Calculated properties

Crystal & Space group & System & Functional & Remark & Result & measured \\
\hline
monoclinic Si$_4$CGe$_3$ & Pm & boron dopant on a carbon site (B$_{\mathrm{C}}$) (site 2 of 2), 1 of 4 replaced & GFN1-xTB (tight binding) & - & calculated energy separation between the highest filled and lowest empty states 0.000 eV & - \\
(010) orthorhombic ordered In$_{0.5}$Ga$_{0.5}$N surface & Pmc2$_1$ & 17.5 Å thick & PBEsol & - & calculated electronic band gap 0.5 eV & In0.5Ga0.5N (alloy, wurtzite, P63mc): band gap 1.75 eV (film, 295 K, optical absorption) \\
monoclinic ordered TiS$_{0.25}$Se$_{1.75}$ & Pm & arsenic dopant on a selenium site (As$_{\mathrm{Se}}$) (site 7 of 7), 1 of 28 replaced & PBE+D3(BJ) & - & DOS within ~0.4 eV of E$_F$ 0.420 states/eV per atom & - \\
platinum disulfide (PtS$_2$) & - & aluminum dopant on a platinum site (Al$_{\mathrm{Pt}}$) in a sheet, x_Al = 8.33% & PBEsol & - & WF 6.3 eV & - \\
monoclinic ordered BiSbSe$_{0.5}$Te$_{2.5}$ & Pm & - & LDA & - & calculated lowest direct band-gap energy E$_{dir}$ 0.154 eV & - \\
monoclinic PdZrWS$_6$ & Cm & nanosheet, layer number N = 1 & WC & doubtful & WF 6.0 eV & - \\
germanium dioxide (GeO$_2$) & - & slab model of the (101) surface, film thickness ~7 Å & LAK & - & ionization potential (IP) 7.9 eV & - \\
triclinic BiSb$_3$Se$_4$Te$_2$ & P1 & silicon dopant on an antimony site (Si$_{\mathrm{Sb}}$) (site 1 of 3), 1 of 9 replaced & PBE+D3(BJ) & - & unit cell dimension a 4.093 Å; cell parameter along the b axis 7.119 Å; lattice parameter c 9.915 Å; mean dopant–neighbour distance over the 3 closest atoms 2.441 Å; change in average atomic volume -1.891 % & - \\
AlBN$_2$ & - & slab model of the (11-20) surface, around 9 Å thick, {110} surface in the parent cubic setting, substitutional As on the outermost N sites & HSE06@PBE & - & calculated electronic band gap 2.5 eV & - \\
ordered Ni$_2$Ge$_{0.5}$Si$_{0.5}$ & - & slab model of the (010) surface, ca. 10 Å thick, in the ordered crystal's own setting, outermost Ge sites occupied by Ti & PBEsol & - & DOS within ~0.2 eV of E$_F$ 0.662 states/eV per atom & - \\
orthorhombic ordered SnS$_{1.5}$Te$_{0.5}$ & Pmc2$_1$ & - & LDA & - & DOS within ~0.4 eV of E$_F$ 0.212 states/eV per atom & - \\
monoclinic Pb$_{12}$S$_{10}$TeSe & C2/m & - & PET-MAD-S 1.6 (machine-learned potential) & - & bulk modulus 53 GPa & - \\
triclinic In$_7$As$_4$Sb$_3$ & P1 & tin dopant on an antimony site (Sn$_{\mathrm{Sb}}$) (site 1 of 2), 1 of 6 replaced & r2SCAN & - & calculated energy separation between the highest filled and lowest empty states 0.000 eV & - \\
tetragonal Sc$_3$Y$_2$N$_5$ & I4/mmm & - & PBE & - & E$_f$ -1.8 eV/atom & - \\
trigonal TaWMo$_2$S$_8$ & P3m1 & neutral missing sulfur atom (v$_{\mathrm{S}}$) (site 2 of 8), 36-atom supercell, elemental reference states & optB88-vdW & doubtful: it includes the strain energy of another functional's geometry & ΔE$_f$ 3.3 eV & - \\
monoclinic Pt$_3$PdGeSi$_3$ & Pm & - & LDA & - & DOS within ~0.4 eV of E$_F$ 0.255 states/eV per atom & - \\